First-principles data

At the DFT (r2SCAN) level, ZnRh7 (#225) shows a longitudinal speed of sound in a polycrystal of 6.050 km/s, a transverse speed of sound in a polycrystal of 3.345 km/s and an elastic Debye temperature of 464.2 K.

At the DFT (PBEsol) level, Pb3Ge5Se2Te6 (#8) (uniaxially strained by -0.5% along [100]) shows an energy relative to the unstrained cell of 0.091 meV/atom and a uniaxial stress, positive in tension of -0.203 GPa.

According to PET-OMAD-S (machine-learned potential), Pb2Sn2Se3Te (#99) has a formation energy of -0.42 eV/atom.

According to DFT (PBEsol), Mg3LuSc2N3O3 (#12) has a transverse speed of sound in a polycrystal of 5.012 km/s and an elastic Debye temperature of 742.7 K.

At the PET-OMAD-S (machine-learned potential) level, Ca2Fe2Pb2C (#12) (under biaxial strain of -1.5% in the (001) plane) shows an energy relative to the unstrained cell of 1.822 meV/atom and a mean in-plane stress, positive in tension of -0.954 GPa.

At the DFT (r2SCAN) level, Zr2AgNi3In2 (#115) shows a calculated band gap of 0.00 eV.

According to DFT (PBEsol), CrGa (#4) (constrained to the CrSn lattice) has a net magnetic moment of 0.00 μB/atom.

According to r2SCAN0, CN6O (Pnma) (+1.5% biaxial strain in the (001) plane) has a calculated band gap of 5.84 eV.

According to DFT (r2SCAN), brownmillerite dicalcium aluminate (external pressure of 4 GPa) has a calculated band gap of 4.38 eV.

According to DFT (PBEsol), TaNi7 (Fm-3m) (+1.5% uniaxial strain along [110]) (remark: doubtful) has a net magnetic moment of 0.08 μB/atom.

According to DFT (r2SCAN), Zr4N2O5 (#108) has a lowest optical phonon at the zone centre (negative if imaginary) of 129.2 cm⁻¹, a mean electronic relative permittivity of 5.976, a long-wavelength refractive index (mean over directions) of 2.445 and a birefringence (extraordinary less ordinary index) of -0.002.

At the SCAN+rVV10 level, Mn4Rh4Ir3RuSi4 (P-43m) shows a density of states within about 0.4 eV of the Fermi level of 0.241 states/eV per atom, a spin polarisation near the Fermi level of 70.90 % and a largest spin moment on one atom of 3.778 μB.

At the DFT (PBEsol) level, CaFeOTe (#11) (+2% biaxial strain in (001), no Poisson relaxation) shows a net magnetic moment of 0.00 μB/atom.

According to SevenNet-l3i5 (machine-learned potential), molybdenum diphosphide (MoP2) (#12) has a formation energy of -0.59 eV/atom.

At the DFT (r2SCAN) level, Ni2Ag3 (#71) (constrained to the Ni2Cu3 lattice) shows a mean distance to the nearest neighbour of 2.358 Å and a mean distance from the Ag site to its 12 nearest neighbours of 2.526 Å.

At the DFT-LDA level, SnH7N3O3 (#14) shows a mean electron effective mass of 3.76 m_e.

At the PET-OMAD-S+D3(BJ) (machine-learned potential) level, M'-YTaO4 (P2/c) shows a volume of 11.9 Å³/atom. When it is measured, the volume is 12.25 Å³/atom (diffraction).

According to DFT (r2SCAN), Fe3Ir4 (#139) (remark: doubtful: it includes the strain energy of another functional's geometry) has a formation energy of -0.01 eV/atom.

At the DFT (r2SCAN) level, MgCd2Zn2O5 (#119) (under biaxial strain of -1.6% in the (001) plane) shows a strain normal to the (001) plane of 2.330 %.

At the v2-sregTM level, Zn2ScPN4 (#82) (constrained to the Zn2GaPN4 lattice) shows a calculated smallest direct gap of 3.115 eV.

At the SevenNet-l3i5 (machine-learned potential) level, lutetium orthophosphate (LuPO4) (#125) shows a volume of 10.5 Å³/atom. Experiment gives LuPO4 (I41/amd) a volume of 11.45 Å³/atom (diffraction).

At the DFT (PBEsol) level, CdHgZnS3 (#156) shows a formation energy of -0.50 eV/atom.

At the DFT (PBEsol) level, Nb2Mn3Rh (P63/mmc) shows a volume of 13.3 Å³/atom.

At the DD-r2SCANH level, C10H8N2O2 (#14) shows a calculated band gap of 5.41 eV.